Calculated properties

With GGA-PBEsol, we obtain for orthorhombic CrRe$_{3}$Fe$_{2}$Al$_{2}$ [Fmmm] (remark: doubtful) an average DOS within approximately ±0.4 eV of the Fermi level of 0.961 states/eV per atom. Calculations on LaPdGaSi [R3m] with r2SCAN meta-GGA yield an average DOS within approximately ±0.2 eV of the Fermi level of 0.405 states/eV per atom, a mean Fermi velocity ⟨v$_{F}$⟩ of 5.685 10⁵ m/s, a directionally averaged bare plasma frequency of 4.309 eV, an unscreened plasma energy in the basal plane of 4.718 eV, a Drude plasma frequency for light polarized along c of 3.343 eV and a product of resistivity and electron mean free path, averaged over directions of 16.50 10⁻¹⁶ Ω m². In experiments on TiAl3 (I4/mmm), the shear modulus is 93 GPa (tI8, polycrystal, average of single-crystal constants), the Young's modulus is 215 GPa, the C11 is 217.7 GPa (tetragonal, single crystal) and the C12 is 57.7 GPa (tetragonal, single crystal). With GGA-PBEsol, we obtain for D022 titanium trialuminide an average DOS within approximately ±0.2 eV of the Fermi level of 0.434 states/eV per atom, a mean Fermi velocity ⟨v$_{F}$⟩ of 4.638 10⁵ m/s, an arithmetic mean of the Voigt and Reuss shear moduli of 92.12 GPa, a VRH Young's modulus of 216.7 GPa, a C11 of 201.8 GPa and a C12 of 90.04 GPa. With HSE06+D3(BJ), we obtain for rhombohedral HgGaSSe [R3m] a calculated VBM–CBM gap of 0.00 eV. Calculations on orthorhombic carbon monoxide [Pnma] with r2SCAN+rVV10 yield an atomic volume of 19.1 Å³/atom. With HSE06 hybrid DFT, we obtain for trigonal CaLaCu$_{2}$As$_{2}$ [P$\bar{3}$m1] (remark: doubtful: it includes the strain energy of another functional's geometry) a heat of formation of -1.01 eV/atom. Calculations on cubic HfTiZn$_{2}$ [Fm$\bar{3}$m] with WC yield a minimum optical phonon frequency ω$_{min}$ at the Γ point (imaginary modes negative) of 171.9 1/cm. Calculations on rhombohedral AlBN$_{2}$ [R3m] (at 6 GPa) with SCAN0 yield a calculated VBM–CBM gap of 5.57 eV. Calculations on orthorhombic VCu [Cmmm] with TASK yield a calculated VBM–CBM gap of 0.00 eV. When Fe3Ge (Pm-3m) is measured, the net moment is 1.65 μB/atom (by magnetisation measurements). With HSE06 hybrid DFT, we obtain for Fe3Ge [Pm-3m] a magnetization M of 2.13 μB per atom. Calculations on tetragonal Ti$_{4}$Cu [I4/mmm] with SevenNet-l3i5 (machine-learned potential) yield a C44 of 36.15 GPa, a Poisson's ratio (Hill) of 0.418, a longitudinal wave velocity of the polycrystalline aggregate of 5.231 km s⁻¹, a polycrystalline transverse sound velocity of 1.960 km s⁻¹ and a Debye characteristic temperature from elastic data of 261.3 K. Calculations on orthorhombic Pb$_{3}$HgTe$_{4}$ [Cmmm] with GFN1-xTB (tight binding) yield an arithmetic mean of the Voigt and Reuss shear moduli of 43.48 GPa, a VRH Young's modulus of 111.8 GPa, a Poisson's ratio (Hill) of 0.286, a longitudinal wave velocity of the polycrystalline aggregate of 3.933 km s⁻¹, a polycrystalline transverse sound velocity of 2.153 km s⁻¹ and a Debye characteristic temperature from elastic data of 231.3 K. Calculations on PtCu2Al2 [P3m1] with GGA-PBEsol yield a calculated VBM–CBM gap of 0.00 eV. When LaNiGa (P21/c) is measured, the volume is 20.64 Å³/atom (diffraction). With optPBE-vdW, we obtain for hexagonal LaNiGa [P$\bar{6}$m2] an atomic volume of 21.7 Å³/atom. Calculations on tetragonal CuSc$_{3}$As$_{2}$Te$_{2}$ [P$\bar{4}$m2] with HSE06 hybrid DFT yield a calculated VBM–CBM gap of 1.18 eV. Calculations on 2H-tantalum disulfide [P6$_{3}$/mmc] (ε_[1$\bar{1}$00] = -1.5%, uniaxial) with rVV10 yield an average DOS within approximately ±0.2 eV of the Fermi level of 0.809 states/eV per atom, an elastic strain energy of 2.217 meV atom⁻¹ and a σ (uniaxial, tension positive) of -2.464 GPa.